Calculated properties

PET-OMat-S (machine-learned potential) gives AuGa2 in Fm-3m a mean atomic volume of 19.8 Å3/atom. Measurements on it find a volume of 18.57 Å³/atom (diffraction). DFT-PBEsol gives tetragonal silver indium sulfide a ΔE_f of -0.43 eV atom⁻¹. DFT-PBEsol gives half-Heusler lithium zinc arsenide in F4̄3m a mean atomic volume of 17.0 Å3/atom. LDA (VWN) gives fluorite-type barium chloride a calculated E_gap of 5.27 eV. RPBE gives frankdicksonite (barium fluoride) a mean atomic volume of 21.3 Å3/atom. Experiment gives it a volume of 19.86 Å³/atom (diffraction). DFT-r2SCAN gives Zr₃Al in Pm3̄m (at a pressure of 8 GPa) an electron-phonon coupling strength λ of 0.428 and a conduction-electron mean free path at 300 K of 4.937 nm. HSE06@PBE predicts that β-silicon carbide (+1% (110) biaxial strain) has a calculated E_gap of 2.18 eV. In experiments on unstrained SiC (β (cubic, diamond-type), F-43m), the band gap is 2.2 eV. WC predicts that LiCoSe₂ in R3̄m has a mean atomic volume of 16.8 Å3/atom. PET-MAD-S 1.6 (machine-learned potential) predicts that boron antimonide in F4̄3m has a mean phonon thermal conductivity κ_ph at a temperature of 300 K of 354.9 W/mK and a κ_l,avg (300 K, no isotope scattering) of 631.1 W/mK. WC predicts that CsCl-type LaAg in Pm3̄m has a DOS near E_F (about ±0.2 eV) of 1.066 states/eV per atom and a mean carrier speed at the Fermi energy of 4.702 10⁵ m/s. LAK gives MgAg in R3̄m a DOS near E_F (about ±0.4 eV) of 0.272 states/eV per atom. MACE-MPA-0 (machine-learned potential) gives HfWN in P3m1 a mean atomic volume of 13.6 Å3/atom. DFT-PBEsol predicts that c-boron arsenide (-2.4% (001) biaxial strain) has a conduction-band effective mass of 0.29 m₀. DFT-PBEsol gives ordered Ga₀.₅Al₀.₅P in P3m1 a unit-cell edge length a of 3.847 Å, a c-axis length of 6.332 Å, a calculated density of 3.246 g/cm³ and a mean NN distance of 2.359 Å. DFT-r2SCAN gives ε-zirconium dihydride in I4/mmm an in-plane ρλ product of 20.36 10⁻¹⁶ Ω m² and a ρλ along the c-axis of 19.02 10⁻¹⁶ Ω m². DFT-r2SCAN predicts that WTaC₂ in Pmm2 has a mean atomic volume of 10.9 Å3/atom.